Computed values

We ran PBE on orthorhombic Si2N2O (Imm2) and found that its electron effective mass m* is 0.48 mₑ.
We ran PBE on tetragonal NbRuSr2O6 (P4/mmm) and found that its density of states N(E) averaged over approximately E_F ± 0.2 eV is 0.245 states/eV per atom and its largest local magnetic moment (spin contribution) is 0.882 μB.
We ran LDA on kagome FeGe (treated as non-magnetic) and found that its E − E_FM (reference started ferromagnetic) is 196.9 meV per Fe atom.
When trigonal Al12CuAgIr2 (P3m1) is calculated with r2SCAN, the atomic volume is 16 Å^3/atom.
We ran PBEsol on orthorhombic ordered ZnS0.5Se0.5 (Pmn21) ((010) biaxial strain, ε = +0.8%) and found that its frequency of the lowest Γ-point optical mode (negative values denote imaginary frequencies) is 56.32 cm-1, its average ε_∞ is 6.657 and its polarization-averaged long-wavelength refractive index is 2.580.
When a sheet of AgBiCl4 (on the lattice of NaBiCl4) is calculated with RPBE+D3 (remark: doubtful), the electron effective mass m* is 0.60 mₑ.
When tetragonal WSe3 (P4/ncc) is calculated with PBEsol, the calculated direct gap E_g,dir is 0.456 eV.
When tetragonal HfPbO3 (P4mm) is calculated with HSE06, the calculated band gap E_g is 3.3 eV. In the lab, HfPbO3 (perovskite, Pbam) shows a band gap of 3.4 eV (optical measurement).